Computed values

We ran LDA on chalcopyrite zinc tin antimonide and found that its B0 is 51 GPa. Experimentally, it has a bulk modulus of 52.6 GPa (polycrystal, from pulse-echo speeds of sound extrapolated to zero porosity).

When tetragonal ordered Hf₀.₂Zr₀.₈C (110) (space group I4/mmm) (9.3 Å film) is calculated with PBEsol, the γ_surf is 1.87 J/m2.

We ran r2SCAN on the (100) surface of CoIn5 (space group I4/mcm) (6.9 Å film) and found that its DOS within ~0.4 eV of EF is 0.652 states/eV per atom.

When tetragonal V₅Cr₄ (110) (space group I4/mmm) (6.1 Å film) is calculated with r2SCAN, the DOS within ~0.2 eV of EF is 1.127 states/eV per atom.

We ran HSE06 on triclinic Hf₂Zr₂C₃ (001) (space group P1̄) (16.8 Å film) and found that its DOS within ~0.2 eV of EF is 0.417 states/eV per atom.

When tetragonal CeRu₂P₂ (space group I4/mmm) is calculated with PBEsol, the lattice parameter along the a axis is 4.023 angstrom and the cell length c is 9.642 angstrom. When it is measured, a = 4.042, c = 10.134 Å.

We ran r2SCAN on trigonal SrGaSiH (112̄0) (space group P3m1) (4.2 Å film) (remark: doubtful) and found that its minimum distance between any two atoms is 1.645 angstrom.

When the (112̄0) surface of hexagonal cesium trichlorovanadate(II) (space group P6₃/mmc) (7.2 Å film) is calculated with HSE06 (remark: not the ground state), the ⟨dNN⟩ is 2.673 angstrom, the distance between the top and bottom atomic planes of the slab is 6.614 angstrom and the minimum distance between any two atoms is 2.453 angstrom.

When a Ru_{Pt} center in cubic RhPtNiGa (space group F4̄3m) (1 in 8) is calculated with r2SCAN, the ΔE_sub is 0.44 eV.

When a Va_{Sc}⁰ center (14-fold site) in rhombohedral Sc₄Rh₂PtGa (space group R3̄m) (32-atom cell, from the pure elements) is calculated with r2SCAN, the energy of formation is 1.90 eV.

When a Zn_{Ge} center (9-fold site) in hexagonal BaPd₆Ge₄ (space group P6̄m2) (1 in 12) is calculated with r2SCAN, the ΔE_sub is -0.05 eV.

When monoclinic HfNb₂MoC₄ (010) (space group C2/m) (7.9 Å film) is calculated with AM05, the DOS within ~0.2 eV of EF is 0.514 states/eV per atom.

We ran r2SCAN on monoclinic BaCo₂O₃ (space group P2/m) and found that its magnetization M is 0.35 Bohr magnetons per atom.

We ran r2SCAN on a Co_{Ni} center in tetragonal Fe₃Ni (space group I4/mmm) (1 in 9) and found that its lattice parameter along the a axis is 3.455 angstrom, its cell length c is 7.827 angstrom, its average nearest-neighbor distance at the 12-coordinate dopant site is 2.550 angstrom and its atomic volume change ΔΩ/Ω0 is 0.043 %.

We ran SevenNet-0 (machine-learned potential) on trigonal Ba₃ScTi₂O₉ (space group P3̄m1) and found that its atomic volume is 13.7 Å³ per atom.

When a Va_{Ti}⁰ center (site 1 of 2) in hexagonal Ti₆ZnBi (space group P6̄m2) (24-atom cell) is calculated with PBEsol, the DOS within ~0.4 eV of EF is 1.238 states/eV per atom.

We ran HSE06 on a Si_{C} center (next to 2 Ta and 4 Ti) in monoclinic Ti₅Ta₃C₄ (space group Cm) (1 in 8) and found that its DOS within ~0.4 eV of EF is 0.444 states/eV per atom.

We ran HSE06 on a (110) film of Hf2MnRh (about 9 Å thick, with Fe for the outermost Mn) (remark: doubtful) and found that its vacuum work function is 4.31 eV.

When tetragonal Sc₄CNO₂ (100) (space group I4/mmm) (4.5 Å film) is calculated with vdW-DF-C09 (remark: doubtful), the DOS within ~0.2 eV of EF is 0.291 states/eV per atom.

We ran PBEsol on a Sb_{As} center in tetragonal BaTaRuAs₂ (space group I4̄m2) (1 in 10) and found that its ΔE_sub is 0.94 eV.

We ran r2SCAN+D4 on rhombohedral Ba₂AuO₂Br (space group R3̄m) (remark: doubtful) and found that its hole effective mass mh* harmonically averaged over directions is 4.453 m0.

We ran PET-MAD-S 1.6 (machine-learned potential) on a Va_{Mg}⁰ center (site 1 of 2) in rhombohedral Mg₃Ga (space group R3̄m) (32-atom cell, Mg-rich) and found that its energy of formation is 0.51 eV.

When cubic strontium ferrate(IV) is calculated with PBEsol, the single-crystal elastic constant C44 is 113.2 GPa, the maximum spin magnetic moment on a single atom is 2.676 μ_B, the Poisson's ratio (Voigt–Reuss–Hill average) is 0.244, the vL (polycrystal) is 7.222 km/s, the polycrystalline shear wave velocity is 4.201 km/s and the ΘD (elastic) is 627.1 K. As measured, it has an ordered moment of 2.96 μB (cubic perovskite, single crystal, for Fe, 2 K, single-crystal neutron diffraction).

We ran rVV10 on a free-standing 2D crystal of monoclinic ordered MoSSe₀.₅Te₀.₅ (space group C2/m) (1 layer) and found that its theoretical energy band gap is 1.37 eV.

When a Hf_{Pt} center (site 2 of 2) in trigonal VPt₃Te₈ (space group P3̄m1) (1 in 9) is calculated with r2SCAN+D3(BJ), the DOS within ~0.4 eV of EF is 0.452 states/eV per atom, the spin polarisation near the Fermi level is 39.51 %, the total spin magnetic moment of the cell is 5.393 μ_B and the maximum spin magnetic moment on a single atom is 2.134 μ_B.

We ran Hartree-Fock on a Rh_{Nb} center in ferroelectric LN (1 in 8) (remark: doubtful) and found that its theoretical width of the largest electronic gap close to EF is 5.027 eV. In the lab, undoped LiNbO3 (R3c) shows an optical gap of 3.8 eV (single crystal, onset of fundamental absorption, approximate).

We ran rMS-RPBEl on cubic iron monosilicide (space group Pm3̄m) and found that its DOS within ~0.4 eV of EF is 0.454 states/eV per atom.

When MnNiAl2 (space group P4/mmm) is calculated with r2SCAN, the magnetization M is 0.72 Bohr magnetons per atom. In experiments on Ni0.5Mn0.5Al (alloy, Pm-3m), the saturation moment per atom is 0.385 μB (4 K, vibrating sample magnetometry).

We ran PET-OMat-S+D3(BJ) (machine-learned potential) on monoclinic HfZr₄PtS₁₂ (space group C2/m) and found that its formation enthalpy is -1.43 eV per atom.

We ran r2SCAN+rVV10 on a Se_{Zn}⁰ center (site 2 of 3) in rhombohedral CdZn₅S₅Se (space group R3) (24-atom cell) and found that its theoretical width of the largest electronic gap close to EF is 1.478 eV and its theoretical energy gap between occupied and unoccupied states is 1.478 eV.

We ran HSE06 on monoclinic Mg₂Sc₂MnS₆ (110) (space group C2/m) (15.7 Å film) and found that its ⟨dNN⟩ is 2.490 angstrom, its distance between the top and bottom atomic planes of the slab is 15.35 angstrom and its minimum distance between any two atoms is 2.390 angstrom.

When tetragonal Ba₂SrMnSO₅ (space group I4mm) is calculated with HSE06, the maximum spin magnetic moment on a single atom is 2.605 μ_B.